We ran r2SCAN0 on zircon gadolinium orthovanadate and found that its elastic constant C33 is 335 GPa, its elastic constant C44 is 49.4 GPa and its elastic constant C66 is 14.9 GPa. We ran HSE06+D3 on spinel cadmium iron oxide and found that its E_form is -1.6 eV/atom. Experiment gives CdFe2O4 (Fd-3m) a formation enthalpy of -1069.8 kJ/mol. We ran BEEF-vdW on cubic perovskite potassium trifluoronickelate and found that its cell parameter a is 4.111 Å. Experimentally, KNiF3 (Pm-3m) has a = 4.01 Å (perovskite). We ran DFT-PBEsol on samarium(III) oxide [C2/m, No. 12] and found that its average volume per atom is 15 Å³/atom. When Sm2O3 (C2/m) is measured, the volume is 14.97 Å³/atom (diffraction).